Calculations on the (110) surface plane of L10 PtV (t_film = 9.4 Å) with LDA (VWN) yield a mean density of states in a window of roughly ±0.2 eV centred on EF of 1.102 states/eV per atom.
Calculations on the (100) surface plane of Ru3Cu2O8 [C2/m, no. 12] (t_film = 4.7 Å) with LDA yield a mean density of states in a window of roughly ±0.2 eV centred on EF of 0.770 states/eV per atom, a degree of spin polarisation around EF of -25.33 % and a max. atomic spin moment ms of 0.640 Bohr magnetons.
With GGA-PBEsol, we obtain for the (100) surface plane of Ru2MgGe2 [I4/mmm, no. 139] (t_film = 6.3 Å) a mean density of states in a window of roughly ±0.2 eV centred on EF of 0.553 states/eV per atom.
Calculations on the (101) surface of HfNb2N [P4/nmm] (9.3 Å film) with HLE17 yield a mean density of states in a window of roughly ±0.2 eV centred on EF of 0.935 states/eV per atom.
With GAM, we obtain for the (100) surface plane of InLaO [P4/nmm, no. 129] (t_film = 10.1 Å) a mean density of states in a window of roughly ±0.2 eV centred on EF of 0.292 states/eV per atom.
Calculations on SnZr2La [Cmcm, no. 63] with AM05 yield a mean density of states in a window of roughly ±0.2 eV centred on EF of 1.199 states/eV per atom.
Calculations on RuPrGe [P4/nmm, no. 129] with BEEF-vdW yield a mean density of states in a window of roughly ±0.2 eV centred on EF of 1.857 states/eV per atom, a degree of spin polarisation around EF of 63.96 % and a max. atomic spin moment ms of 2.165 Bohr magnetons. As measured, it has an ordered moment of 2.39 μB (for Pr, by neutron diffraction).
Calculations on the (110) surface plane of AuVNb2 [P4/mmm, no. 123] (t_film = 9.1 Å) with MGGAC yield a mean density of states in a window of roughly ±0.2 eV centred on EF of 0.947 states/eV per atom.
With GGA-PBEsol, we obtain for the (101) surface plane of L10 IrV (t_film = 8.7 Å) a mean density of states in a window of roughly ±0.2 eV centred on EF of 0.964 states/eV per atom.
With BEEF-vdW, we obtain for the (110) surface plane of ZnMoNbTi [P4mm, no. 99] (t_film = 9.2 Å) a mean density of states in a window of roughly ±0.2 eV centred on EF of 0.929 states/eV per atom.
Calculations on the (100) surface of Ca2LaIr [Pnma] (11.3 Å film) with HSE12s yield a mean density of states in a window of roughly ±0.2 eV centred on EF of 0.865 states/eV per atom.
Calculations on the (10-11) surface plane of Ni2TaP2 [P-3m1, no. 164] (t_film = 13.8 Å) with GGA-PBEsol yield a mean density of states in a window of roughly ±0.2 eV centred on EF of 0.570 states/eV per atom.
With WC, we obtain for the (10-10) surface plane of TiHfSi [P-62m, no. 189] (t_film = 18.0 Å) a mean density of states in a window of roughly ±0.2 eV centred on EF of 0.785 states/eV per atom.
Calculations on the (001) surface plane of Ni2Pt2CoMn [P2/m, no. 10] (t_film = 19.0 Å) with LDA yield a mean density of states in a window of roughly ±0.2 eV centred on EF of 1.343 states/eV per atom, a degree of spin polarisation around EF of -1.74 % and a max. atomic spin moment ms of 3.213 Bohr magnetons.
Calculations on the (110) surface of monoclinic V6C5 [C2/m] (12.5 Å film) with vdW-DF-C09 yield a mean density of states in a window of roughly ±0.2 eV centred on EF of 0.601 states/eV per atom.
Calculations on the (11-20) surface plane of Ga2Cu2ScY [P-3m1, no. 164] (t_film = 4.2 Å) with HSE06 yield a mean density of states in a window of roughly ±0.2 eV centred on EF of 0.649 states/eV per atom.
Calculations on the (110) surface of LaAu2 [Imma] (5.9 Å film) with GGA-PBEsol yield a mean density of states in a window of roughly ±0.2 eV centred on EF of 0.801 states/eV per atom.
With r2SCAN+rVV10, we obtain for a two-dimensional structure of VWS4 [Cm, no. 8] (2-layer) a mean density of states in a window of roughly ±0.2 eV centred on EF of 0.440 states/eV per atom.
Calculations on a (100)-oriented film of Al2Ti2Hf (approximately 7 Å thick, indexed in the ordered unit cell, with In on the outermost Al sites) with r²SCAN yield a mean density of states in a window of roughly ±0.2 eV centred on EF of 0.988 states/eV per atom.
With HSE06, we obtain for the (110) surface plane of Au2MgCa [P4/mmm, no. 123] (t_film = 4.8 Å) (remark: doubtful) a mean density of states in a window of roughly ±0.2 eV centred on EF of 0.620 states/eV per atom.
Calculations on the (101) surface plane of Zn2Ni3W [P4/mmm, no. 123] (t_film = 7.7 Å) with HSE06 yield a mean density of states in a window of roughly ±0.2 eV centred on EF of 0.399 states/eV per atom.
With HSE12s, we obtain for the (110) surface plane of Mo8W2Ta [C2/m, no. 12] (t_film = 8.3 Å) a mean density of states in a window of roughly ±0.2 eV centred on EF of 0.691 states/eV per atom.
Calculations on Hf2Ge [I4/mcm] with GGA-PBEsol yield a mean density of states in a window of roughly ±0.2 eV centred on EF of 0.407 states/eV per atom.
Calculations on NiSi2P3 [Imm2, no. 44] with GGA-PBEsol yield a mean density of states in a window of roughly ±0.2 eV centred on EF of 0.234 states/eV per atom.